Simulation summary

At the DFT-HSE06 level, Ti$_2$Ag [I4/mmm] shows a mean atomic volume of 17.1 Å3/atom.

In experiments on Gd5Si3 (P63/mcm), the volume is 25.19 Å³/atom (diffraction). According to r2SCAN+D3, Gd$_5$Si$_3$ [P6$_3$/mcm] has a mean atomic volume of 25.1 Å3/atom.

When B2S3 (P21/c) is measured, the volume is 20.04 Å³/atom (diffraction). At the HSEsol level, monoclinic B2S3 [P21/c] shows a mean atomic volume of 20.9 Å3/atom.

As measured, InN (P63mc) has a volume of 15.39 Å³/atom (diffraction). At the HSE06+D3 level, wurtzite InN [P63mc] shows a mean atomic volume of 15.1 Å3/atom.

In the lab, YbAs (Fm-3m) shows a volume of 23.12 Å³/atom (diffraction). According to HSE06+D3, B1 ytterbium arsenide has a mean atomic volume of 22.9 Å3/atom.

According to SCAN, Zn$_2$PN$_3$ [Cmc2$_1$] has a mean atomic volume of 10.4 Å3/atom.

In experiments on Cu2CdSiS4 (Pmn21), the volume is 19.24 Å³/atom (diffraction). At the DFT-PBE level, wurtzite-stannite Cu$_2$CdSiS$_4$ shows a mean atomic volume of 19.6 Å3/atom.

At the HSE06+D3 level, Heusler Ni$_2$TiIn shows a mean atomic volume of 13.3 Å3/atom.

Experimentally, Ca (Fm-3m) has a volume of 43.63 Å³/atom (299 K, diffraction). According to PBEsol, at 300 K with vibrations, on the crystal relaxed again in that, fcc calcium [Fm-3m] has a mean atomic volume of 41.4 Å3/atom.

In experiments on LuIr (Pm-3m), the volume is 18.46 Å³/atom (diffraction). According to OFR2, CsCl-type LuIr has a mean atomic volume of 18.3 Å3/atom.

In experiments on YbTe (Fm-3m), the volume is 32.31 Å³/atom (diffraction). At the DFT-PBE level, NaCl-type ytterbium telluride shows a mean atomic volume of 31.3 Å3/atom.

At the DFT-PBEsol level, CdSc2S4 [Fd-3m] shows a mean atomic volume of 21.7 Å3/atom.

At the rev-vdW-DF2 level, Ru$_2$TiGe [Fm-3m] shows a mean atomic volume of 13.8 Å3/atom.

According to vdW-DF3-opt2, rubidium cobalt fluoride [Pm-3m] has a mean atomic volume of 13.9 Å3/atom.

In experiments on YGa2 (P6/mmm), the volume is 21.05 Å³/atom (diffraction). According to vdW-DF3-opt2, YGa$_2$ [P6/mmm] has a mean atomic volume of 20.6 Å3/atom.

Experimentally, NaSbS2 (P-1) has a volume of 23.95 Å³/atom (diffraction). According to B3LYP, α-sodium antimony disulfide has a mean atomic volume of 26.3 Å3/atom.